DFT results

Formula & Symmetry & System & Theory & Remark & Result & experiment \\
\hline
Mg2 S1 Se1(11-20) surface & R3m & 18.2 Å thick & DFT-r2SCAN & - & electron affinity 2.91 eV & - \\
Ni-Fe compound NiFe & - & (101) film, ~8 Å thick, outermost Fe replaced by Ru & DFT-PBE & - & N(E) within ~0.2 eV of E$_F$ 1.152 states/eV per atom; spin polarization near E$_F$ -12.29 %; maximum site-projected spin moment 2.714 Bohr magnetons & - \\
MgZnO$_2$ (magnesium zinc oxide) & Amm2 & -0.5% biaxial strain in the (10-10) plane & WC & - & calculated width of the largest electronic gap close to E$_F$ 1.292 eV; calculated energy gap between occupied and unoccupied states 1.292 eV & MgZnO2 (alloy, P63mc): band gap 4.5 eV (film) \\
C1 N1 Ta1 W1 & Pmm2 & - & DFT-r2SCAN & - & N(E) within ~0.4 eV of E$_F$ 0.079 states/eV per atom & - \\
In2GaAl3As6 & C2/m & (100) surface, 20.4 Å film & DFT (LDA) & - & surface energy γ 0.69 J m-2 & - \\
Ge1 Nb1 Si3 Ti1(1 0 0) surface & C2 & 6.3 Å thick & DFT-PBE & - & vacuum work function 4.36 eV & - \\
Co-Al compound CoAl & R-3m & - & DFT-PBE & - & magnetization M 0.67 μB per atom & - \\
W-Mo compound W$_6$Mo & R-3 & (11-20) face, 17.9 Å thick & MS2 & doubtful: it includes the strain energy of another functional's geometry & surface energy γ 4.02 J m-2 & - \\